LaSbS (space group Pmmn), at the lattice parameters of LaAsS | HSE06 | theoretical electronic band gap 0.00 eV
H6InGaN2F6 (space group Cm), +1% biaxial strain in the (001) plane | PET-OMat-S+D3(BJ) (machine-learned potential) | cell volume per atom 10.3 Å3/atom
Cs2PbHgCl6 (space group P4/mmm), P4/mmm order with 67% unlike pairs | HLE16 | theoretical electronic band gap 1.74 eV
YAu4Hg2 (space group I4/mmm) | PET-OMAD-S (machine-learned potential) (remark: without LO-TO splitting) | highest phonon wavenumber at q = 0 (without LO–TO splitting) 192 cm-1
CuAu-ordered InGaP2 (space group P-4m2) | mBJ | directionally averaged hole effective mass (harmonic mean) 0.282 m₀
AlGaS2 (space group Cm), on the lattice of AlGaSe2 | HSE06+D3 | average distance from each atom to its closest neighbor 2.351 Å | mean bond length between the S site and its 3 nearest neighbours 2.378 Å
Sc3Ni2Hg (space group P4/mmm) | PBEsol | cell volume per atom 17.1 Å3/atom
Sn3O4 (space group Pbam) | r2SCAN | cell volume per atom 16.4 Å3/atom
LiLa2O3H (space group Immm) | HSE06 | theoretical electronic band gap 3.17 eV
Zn2GaGe (space group Pmma) | PBEsol | average DOS within approximately ±0.2 eV of the Fermi level 0.334 states/eV per atom
dithallium sulfide (Tl2S) (space group P-3m1) | PET-OMAD-S (machine-learned potential) | cell volume per atom 29.3 Å3/atom [measured: volume 28.71 Å³/atom (diffraction)]
zinc monoselenide (ZnSe) (space group R3m) | MS2 | cell volume per atom 22.5 Å3/atom [measured: ZnSe (F-43m): volume 22.76 Å³/atom (diffraction)]
InSbS2 (space group C2/m) | r2SCAN | formation energy from the elements -0.50 eV/atom
Ni2In3 (space group P-3m1), +2.4% strain along [0001], no Poisson relaxation | HSE06 | average DOS within approximately ±0.2 eV of the Fermi level 0.259 states/eV per atom
HfTi2S4Se2 (space group P-3m1), on the lattice of HfZr2S4Se2 | HSE06+BSE | median energy of optical transitions 2.322 eV
LaNi2Sb2 (space group I4/mmm) | SevenNet-0 (machine-learned potential) (remark: without LO-TO splitting) | highest phonon wavenumber at q = 0 (without LO–TO splitting) 193 cm-1
tetrataenite (FeNi), ε_[001] = +1.2%, uniaxial | PBEsol+SOC | average DOS within approximately ±0.2 eV of the Fermi level 0.646 states/eV per atom | largest atomic spin magnetic moment 2.547 Bohr magnetons | maximum magnitude of the site-projected orbital moment 0.052 Bohr magnetons [measured: unstrained Fe0.5Ni0.5 (alloy, Fm-3m): ordered moment 2.6 μB (for Fe, neutron diffraction and magnetometry)]
C6Cl2N2S4 (space group P21/c), under 2 GPa pressure | HSE06+D3(BJ) | theoretical minimum direct energy gap 1.332 eV
Ga3PNSb (space group P3m1) | PBEsol+D3(BJ) | cell volume per atom 19.3 Å3/atom
Ca8Te3SeCl8 (space group C2/m) | mBJ | theoretical electronic band gap 2.87 eV
CaNi2Pd2Al6 (space group Amm2), at the lattice parameters of CaNi2Pd2Ga6 | r2SCAN-L | average DOS within approximately ±0.4 eV of the Fermi level 0.385 states/eV per atom
GaAl3As2P2 (space group Pm), -1.5% uniaxial strain along [010] | r2SCAN | theoretical minimum direct energy gap 1.704 eV
LiAlSnPbO6 (space group R3) | LDA | electron effective mass m* 0.31 m₀
VW8 (space group I4/mmm) | mBEEF | average DOS within approximately ±0.2 eV of the Fermi level 0.398 states/eV per atom